Simulation summary

Calculations on Cd1 Cu2 Ge1 S2 Se2 (space group No. 5) with r2SCAN meta-GGA yield a magnetic moment of 0.0 μB/atom.

Calculations on Sc2S3-type Lu<sub>2</sub>Se<sub>3</sub> with r2SCAN meta-GGA yield a magnetic moment of 0.0 μB/atom.

Calculations on B1 Cs1 O2 (space group No. 167) with r2SCAN meta-GGA yield a magnetic moment of 0.0 μB/atom.

Calculations on InAl7Ge8O28 (space group P1) with HSE06 hybrid DFT yield a magnetic moment of 0.0 μB/atom.

Calculations on famatinite-type Cu<sub>3</sub>AsSe<sub>4</sub> with r2SCAN meta-GGA yield a magnetic moment of 0.0 μB/atom.

With r2SCAN meta-GGA, we obtain for B8 Ni1 Pd15 (space group No. 8) a magnetic moment of 0.0 μB/atom.

Calculations on Ag1 Pd14 Sb1 (space group No. 139) with r2SCAN meta-GGA yield a magnetic moment of 0.0 μB/atom.

With r2SCAN+rVV10, we obtain for Ge1 Sc2 Te4 (space group No. 74) a magnetic moment of 0.0 μB/atom.

With r2SCAN meta-GGA, we obtain for double perovskite Ca<sub>2</sub>NiOsO<sub>6</sub> a magnetic moment of 0.0 μB/atom. Experimentally, Ca2NiOsO6 (P21/c) has a saturation moment per atom of 0.048 μB (powder, 5 K, SQUID hysteresis loop to 5 T).

With r2SCAN meta-GGA, we obtain for As1 Lu1 Te1 (space group No. 62) a magnetic moment of 0.0 μB/atom.

Calculations on Hf2ZrN4 (space group Cmcm) with HSE06 hybrid DFT yield a magnetic moment of 0.0 μB/atom.

Calculations on Pd8Si (space group I4/mmm) with r2SCAN meta-GGA yield a magnetic moment of 0.0 μB/atom.